We ran r2SCAN meta-GGA on FeAu2In (Pmmm) (+1.5% uniaxial strain along [100]) and found that its V/N is 17 Å³ per atom.
We ran GGA-PBEsol on Cu₂HgSnTe₄ (I4̄2m, #121) (+2.4% strain applied along the [001] axis) and found that its energy relative to the unstrained structure is 1.776 meV/atom and its applied uniaxial stress (σ > 0 for tension) is 0.843 GPa.
When As₂Ga₄NP (P4̄m2, #115) is calculated with r2SCAN meta-GGA, the c33 is 141.5 GPa, the c44 is 68.68 GPa, the Hill-averaged Poisson ratio is 0.247, the hardness (Vickers, empirical estimate) is 8.557 GPa, the aggregate compressional wave velocity VP is 5.686 km/s and the isotropic aggregate VS is 3.296 km/s.
When HfSe₈SnTa₂ (P2/m, #10) is calculated with rev-vdW-DF2, the average DOS within approximately ±0.4 eV of the Fermi level is 0.264 states/eV per atom.
When CSnTi₃ (Pm3̄m, #221) is calculated with r2SCAN meta-GGA, the formation energy is -0.7 eV atom⁻¹.
We ran r2SCAN meta-GGA on beta-tungsten monoboride (Cmcm, #63) ((001)-plane biaxial strain: -1.2%) and found that its V/N is 10 Å³ per atom. In experiments on unstrained WB (I41/amd), the volume is 10.27 Å³/atom (diffraction).
We ran B3LYP on C₆H₂₃N₃NiO₇Te (P1̄, #2) and found that its computed bandgap energy is 3.2 eV.
When CdMgTe₂ (Amm2, #38) (+3% strain applied along the [010] axis) is calculated with WC, the computed minimum direct band gap is 1.184 eV.
We ran r2SCAN+D3(BJ) on C₄Cl₆ (C2/m, #12) (external pressure of 6 GPa) (remark: doubtful: two programs disagree under rVV10) and found that its electron effective mass is 1.42 m0.
We ran N12 on Rb3FeH6 (Fm-3m) and found that its magnetic moment per atom is 0.1 μB/atom.
When F₆PbPd (R3̄m, #166) is calculated with GGA-PBEsol, the c33 is 148.0 GPa, the c44 is 25.26 GPa, the Hill-averaged Poisson ratio is 0.372, the aggregate compressional wave velocity VP is 3.647 km/s, the isotropic aggregate VS is 1.645 km/s and the Debye characteristic temperature from elastic data is 233.4 K.
We ran GGA-PBEsol on CoPtSn (C2/m, #12) and found that its aggregate compressional wave velocity VP is 4.377 km/s, its isotropic aggregate VS is 2.112 km/s and its Debye characteristic temperature from elastic data is 285.9 K.
We ran r2SCAN meta-GGA on L12 Pt₃Sn (Pm3̄m, #221) (+1% strain applied along the [111] axis) and found that its V/N is 16 Å³ per atom. Experimentally, unstrained Pt3Sn (Pm-3m) has a volume of 16.00 Å³/atom (diffraction).
We ran AM05 on HfO₅W (C2/m, #12) (+1% strain applied along the [001] axis) and found that its V/N is 14 Å³ per atom.
We ran DD-r2SCANH on CH₃F₂NOS (P1̄, #2) (external pressure of 2 GPa) and found that its computed minimum direct band gap is 9.621 eV.
When C₆H₁₆CoN₁₀O₈ (P1̄, #2) is calculated with optPBE-vdW, the magnetic moment per atom is 0.1 μB/atom.
When AgAu₂Co₃Sb₆ (R3̄, #148) is calculated with AM05, the computed bandgap energy is 0.0 eV.
We ran optPBE-vdW on C₁₀H₂CuF₁₂O₄ (P1̄, #2) (external pressure of 4 GPa) and found that its magnetic moment per atom is 0.0 μB/atom.
When CoIrNiTa (Pmmm, #47) is calculated with GGA-PBEsol, the magnetic moment per atom is 0.2 μB/atom.
When Sr2RuCoO6 (C2/m) is calculated with SevenNet-0 (machine-learned potential), the V/N is 12 Å³ per atom.
We ran rev-vdW-DF2 on H₂NTl (P2₁/m, #11) and found that its computed bandgap energy is 0.7 eV.
We ran GGA-PBEsol on Ti4AlSiC2 (P-6m2) and found that its formation energy is -0.8 eV atom⁻¹.
When Mo₄N₄Nb (I4/m, #87) is calculated with r2SCAN meta-GGA, the V/N is 11 Å³ per atom.
When Bi₂Na₄Zn (R3̄m, #166) is calculated with PET-MAD-S 1.6+D3(BJ) (machine-learned potential), the V/N is 32 Å³ per atom.
We ran TM on C₃H₉ClSn (P2₁/m, #11) (remark: doubtful) and found that its directionally averaged hole effective mass (harmonic mean) is 3.615 m0.
We ran HSE06 hybrid DFT on Al₁₅La₃O₃₇Si₅ (Cc, #9) and found that its d_avg (Si site to first-shell neighbours) is 1.853 Å.
We ran PET-OMat-S (machine-learned potential) on C₅Nb₂Ta₂ (Cm, #8) (+2.4% (001) biaxial strain, out-of-plane dimension fixed) and found that its energy relative to the unstrained structure is 25.71 meV/atom and its ⟨σ∥⟩ (tension positive) is 13.39 GPa.
When MoS₂Se₂Ti (P3m1, #156) (+3% strain applied along the [112̄0] axis) is calculated with MGGAC, the average DOS within approximately ±0.2 eV of the Fermi level is 0.239 states/eV per atom.
We ran WC on cubic F₆K₃Sc and found that its formation energy is -3.4 eV atom⁻¹.
When Al₈As₄GaInP₆ (Pm, #6) is calculated with PET-MAD-S 1.6 (machine-learned potential), the polycrystalline shear modulus in the Voigt-Reuss-Hill approximation is 42.04 GPa, the modulus of elasticity (Hill average) is 105.7 GPa, the Hill-averaged Poisson ratio is 0.257, the hardness (Vickers, empirical estimate) is 6.348 GPa, the aggregate compressional wave velocity VP is 6.188 km/s and the isotropic aggregate VS is 3.540 km/s.
When Ag₂Ba₃Bi₄ (C2/m, #12) is calculated with PET-MAD-S 1.6 (machine-learned potential), the bulk modulus B0 is 34 GPa.
We ran SevenNet-l3i5 (machine-learned potential) on BRh₃Sm (Pm3̄m, #221) and found that its aggregate compressional wave velocity VP is 4.847 km/s, its isotropic aggregate VS is 2.177 km/s and its Debye characteristic temperature from elastic data is 294.6 K.